Computed values

RbTiO(AsO₄) [Pna2₁]
functional: HSE06
computed VBM–CBM gap: 5.02 eV

ilmenite CoTiO₃
functional: r2SCAN+rVV10
a-axis length: 5.042 Å
c-axis lattice parameter: 13.772 Å
experimental value: a = 5.066, c = 13.918 Å (ilmenite type, 298 K, X-ray diffraction)

Ga2Sn2S5 [Pna21]
functional: HSE06+D3
a-axis length: 12.227 Å
cell length b: 6.149 Å
c-axis lattice parameter: 10.728 Å
experimental value: a = 12.41, b = 6.22, c = 10.88 Å (diffraction, on the paper's own axes)

tetragonal BiOCl [P4/nmm]
functional: r2SCAN+D4
remark: the highest polar mode's
zone-center TO phonon frequency: 487 1/cm

bixbyite-type Tm₂S₃, at the r2SCAN geometry
functional: G₀W₀@PBE
remark: 4f levels left out
computed VBM–CBM gap: 3.62 eV
experimental value: Tm2S3 (cubic): band gap = 2.43 eV

NaAl11O17 [P63/mmc]
functional: RPBE
heat of formation: -2.75 eV atom⁻¹

A-type Pr₂O₃
functional: BEEF-vdW, with its ensemble's spread
heat of formation: -3.32 eV atom⁻¹
experimental value: formation enthalpy = -1820 kJ/mol (A-type (hexagonal), 298.15 K)

RTP (RbTiO(PO₄))
functional: BEEF-vdW
compression modulus: 75 GPa